compound  space group  case  expt.  method  remark  result
InGa3PSb2As  Pmm2  -3% uniaxial strain along [001], other dimensions held  -  HSE06  without LO-TO splitting  highest zone-center phonon frequency 330 cm-1
YNi4Sn intermetallic  Cmmm  -  -  rSCAN  doubtful: it includes the strain energy of another functional's geometry  formation energy -0.38 eV/atom
barium magnesium oxide (Ba3MgO)  Pm-3m  +2% biaxial strain in the (001) plane  -  PBEsol  -  volume 33.7 Å³/atom
Ag2CdSiS4  Pmn21  +2.4% biaxial strain in the (010) plane, other dimensions held  unstrained Ag2CdSiS4 (Pmn21): band gap = 2.56 eV (powder, diffuse reflectance)  DD-PBE0  -  calculated smallest direct gap 2.243 eV
hafnium zirconium gallium nitride (HfZr5Ga3N3)  Cm  -  -  PBEsol  -  density of states within about 0.4 eV of the Fermi level 0.376 states/eV per atom
YCuO3  R-3c  -  -  HSE06  -  calculated band gap 0.00 eV
zirconium tin oxide (ZrSn2O6)  P-31m  -  -  PBEsol  -  calculated smallest direct gap 3.096 eV
copper gallium sulfide (CuGa2S4)  I-4  -  -  r2SCAN  -  density 3.885 g/cm³; mean distance to the nearest neighbour 2.274 Å; lattice constant a 5.235 Å; lattice constant c 10.33 Å; mean distance from the Cu site to its 4 nearest neighbours 2.270 Å